## cubic VTi3C4 (space group Pm-3m, no. 221)
SevenNet-0 (machine-learned potential) results
remark: without LO-TO splitting
highest optical phonon frequency at Γ: 606 1/cm

## Ni2MnIn (space group Fm-3m)
PBEsol results
near-Fermi-level density of states (DOS, window half-width ≈ 0.2 eV): 0.694 states/eV per atom
Fermi velocity averaged over the Fermi surface: 4.535 10⁵ m/s
spin polarization P close to the Fermi level: -34.23 %
largest atomic spin magnetic moment: 3.452 Bohr magnetons
experiment: ordered moment = 3.7 μB (for Mn, 15 K, XMCD)

## monoclinic Sn5CdMg2O8 (space group Pm, no. 6), under 4 GPa pressure
MACE-MPA-0+D3(BJ) (machine-learned potential) results
atomic volume: 15.7 Å³/atom

## orthorhombic Ti3Ba4O10 (space group Cmce, no. 64), under 6 GPa pressure
r²SCAN results
longest center-to-vertex distance in the Ba coordination polyhedron: 2.821 Å
volume change: -4.087 %

## rhombohedral Re3MoS4Te4 (space group R3m, no. 160), -3% biaxial strain parallel to (0001)
LDA+SOC results
computed bandgap energy: 0.00 eV

## cubic CuLi2Sb (space group F-43m, no. 216)
WC results
remark: without LO-TO splitting
highest optical phonon frequency at Γ: 377 1/cm

## InGaAl2O6 (space group Cm)
PBEsol results
remark: without LO-TO splitting
highest optical phonon frequency at Γ: 766 1/cm

## rhombohedral Zn4MgS4Se (space group R3m, no. 160), uniaxially strained by -0.75% along [1-100]
PBEsol results
orientationally averaged effective hole mass (harmonic average): 0.419 m_e
elastic strain energy: 0.315 meV/atom
uniaxial stress (tension positive): -0.584 GPa